Simulation summary

BaSrTi2O6 (space group Pm), [100] axis strained uniaxially by -1.5% by revTPSS -> calculated smallest direct gap 2.601 eV [measured: BaSrTi2O6 (alloy, Pm-3m): smallest direct gap 3.96 eV (film, optical transmittance)]
Al7P3As2Sb2 (space group R3m), -1.5% biaxial strain in the (0001) plane by B3LYP -> calculated smallest direct gap 1.956 eV
Ca2ZnN2 (space group I4/mmm), under uniaxial strain of +2.4% in the [110] direction, other dimensions fixed by HSE06@PBE -> calculated smallest direct gap 1.953 eV [measured: unstrained Ca2ZnN2 (crystalline Ca2ZnN2, I4/mmm): smallest direct gap 1.9 eV (powder)]
orthorhombic CsPbBr3 (space group Pnma), under uniaxial strain of +2% in the [100] direction, other dimensions fixed by DFT (PBEsol) -> calculated smallest direct gap 2.873 eV
SrPbHfTiO6 (space group Pm), at p = 6 GPa by DFT (LDA) -> calculated smallest direct gap 2.596 eV
WZ InP, strained +6.75% in shear between [11-20] and [1-100] by B3PW91 -> calculated smallest direct gap 1.260 eV [measured: InP (P63mc): band gap 1.42 eV (nanostructure, 300 K, photoluminescence)]
HfZrTi2O8 (space group I-4) by GW (G₀W₀@PBEsol) -> calculated smallest direct gap 5.223 eV
InGa3Al2P6 (space group Cm), +2.4% (100) biaxial strain, out-of-plane dimension fixed by DFT (PBE) -> calculated smallest direct gap 1.095 eV
In2GaP3 (space group P3m1), +1% biaxial strain in the (0001) plane by HSE06@PBE -> calculated smallest direct gap 1.016 eV
rock-salt NaF, (111) in-plane biaxial strain of +1.5% by DFT (LDA) -> calculated smallest direct gap 6.551 eV [measured: unstrained NaF (Fm-3m): band gap 11.5 eV (approximate value)]
Sc2InAlN4 (space group P2/m) by DFT (LDA) -> calculated smallest direct gap 1.427 eV
BaSrZr2O6 (space group P4/mmm), at p = 4.5 GPa by hybrid DFT (HSE06) -> calculated smallest direct gap 4.874 eV
Bi2S3 (space group R-3m) by AM05 -> calculated smallest direct gap 0.498 eV [measured: Bi2S3 (Pnma): smallest direct gap 1.7 eV (electrodeposited film)]
Mg3Zn5O8 (space group P3m1), [1-100] axis strained uniaxially by +2% by DFT (PBEsol) -> calculated smallest direct gap 1.059 eV
TiO2 (space group Pca21), at 7.5 GPa by DFT (LDA) -> calculated smallest direct gap 2.245 eV [measured: TiO2 (anatase, I41/amd) at ambient pressure: smallest direct gap 3.5 eV]
SiGe7 (space group Pmm2), +2% biaxial strain in the (100) plane by DFT (r2SCAN) (remark: doubtful: the gap is so narrow that the bands may be crossed or inverted) -> calculated smallest direct gap 0.301 eV
rock-salt SrTe (space group Fm-3m) by GW (G₀W₀@PBE) -> calculated smallest direct gap 3.682 eV [measured: smallest direct gap 3.6 eV (optical spectroscopy)]
SnGeSiN4 (space group Cm), (001) in-plane biaxial strain of +0.5% by PBE0@PBE -> calculated smallest direct gap 2.987 eV
Tl2LiBiCl6 (space group P4/mmm), same cell size and shape as Cs2LiBiCl6 by DFT (r2SCAN) -> calculated smallest direct gap 2.013 eV
Sn2SSe, sheet by hybrid DFT (HSE06) -> calculated smallest direct gap 1.468 eV
B3 AlSb, -4.5% (001) biaxial strain, out-of-plane dimension fixed by GW (G₀W₀@PBE) -> calculated smallest direct gap 3.088 eV [measured: unstrained AlSb (zincblende, F-43m): smallest direct gap 2.3 eV (295 K, critical point E0, electroreflectance)]
SnGeO3 (space group C2/m), (001) in-plane biaxial strain of +1.5% by r2SCAN+D3(BJ) -> calculated smallest direct gap 1.341 eV
Ga5AlP6 (space group Pm), +3% biaxial strain in the (001) plane by HSE06@PBE -> calculated smallest direct gap 2.028 eV
LuNbO4 (space group P-4m2) by PBE+rVV10L -> calculated smallest direct gap 1.984 eV
HgGeSe2 (space group Pmn21), -1.2% biaxial strain in the (001) plane by SCAN (remark: doubtful: it relaxed to a cell whose proportions differ from the given one's by over 8%) -> calculated smallest direct gap 0.924 eV
CsKCl2 (space group R-3m), at p = 2 GPa by GW (G₀W₀@PBE) -> calculated smallest direct gap 7.893 eV
Ga4Te3S (space group P3m1), -3% biaxial strain in the (0001) plane, other dimensions held by PBE+D3 -> calculated smallest direct gap 0.595 eV
WMoSe4 (space group Pmma), (001) in-plane biaxial strain of -0.5% by HSE06@PBE -> calculated smallest direct gap 1.488 eV [measured: unstrained WMoSe4 (alloy, P63/mmc): smallest direct gap 1.56 eV (optical absorption at room temperature)]
Pb3SnTi2O9 (space group P4mm), -1.5% (001) biaxial strain, out-of-plane dimension fixed by HSE03 -> calculated smallest direct gap 3.159 eV
NbBr4 (space group C2/m) by r2SCAN+rVV10 -> calculated smallest direct gap 1.082 eV
Mg2CdZnO4 (space group Pm), (001) in-plane biaxial strain of +1.6% by GW (G₀W₀@PBE) -> calculated smallest direct gap 2.414 eV
cubic SrTiO3 (space group Pm-3m), Pm-3m starting model by GW (G₀W₀@PBE) -> calculated smallest direct gap 3.664 eV [measured: smallest direct gap 3.77 eV (cubic perovskite, single crystal, 300 K, spectroscopic ellipsometry)]